Calculated properties

Calculations on AlIn4AgSe8 [#111] with optPBE-vdW (remark: without LO-TO splitting) yield a highest zone-center phonon of 340 cm-1.
With HSE06, we obtain for chalcopyrite CdGeP2 [#122] (-3% (110) biaxial strain, out-of-plane dimension fixed) (remark: without LO-TO splitting) a highest zone-center phonon of 427 cm-1.
With r²SCAN, we obtain for Ag3Cd [#187] a resistivity times mean free path, ρλ (along c) of 9.218 10⁻¹⁶ Ω m².
With r²SCAN, we obtain for perovskite KMgF3 [Pm-3m] (+3.38% shear strain between [001] and [110]) a lowest optical phonon at the zone centre (negative if imaginary) of 152.0 cm⁻¹, a mean lattice thermal conductivity at 300 K of 7.561 W/(m K) and a mean lattice thermal conductivity at 300 K with a single isotope of each element of 7.632 W/(m K). In experiments on unstrained KMgF3 (Pm-3m), the thermal conductivity is 10 W/(m K) (295 K).
Calculations on Sb4Se4TeS [#10] with MACE-MPA-0+D3(BJ) (machine-learned potential) (remark: without LO-TO splitting) yield a highest zone-center phonon of 207 cm-1.
Calculations on CuRuWNb [#25] with PBEsol (remark: without LO-TO splitting) yield a highest zone-center phonon of 248 cm-1.
Calculations on V4Ta2CN2 [#5] (cell parameters taken from Ta2Nb4CN2) with HSE12s yield a density of states within about 0.2 eV of the Fermi level of 0.376 states/eV per atom.
Calculations on Li5H4F [#12] with PBEsol yield a volume of 8 Å³/atom.
Calculations on PtIr2Cr3Zr6 [#65] with TM (remark: doubtful: it includes the strain energy of another functional's geometry) yield a formation energy of -0.4 eV/atom.
With r²SCAN, we obtain for BaIBr [#62] a lowest optical phonon at the zone centre (negative if imaginary) of 45.68 cm⁻¹, a mean electronic relative permittivity of 3.788 and a long-wavelength refractive index (mean over directions) of 1.946.
With r²SCAN, we obtain for LaAuO2 [R-3m] (+1.5% biaxial strain in the (0001) plane) a lowest optical phonon at the zone centre (negative if imaginary) of 80.12 cm⁻¹.
With rev-vdW-DF2, we obtain for WTi [#139] a density of states within about 0.2 eV of the Fermi level of 1.438 states/eV per atom.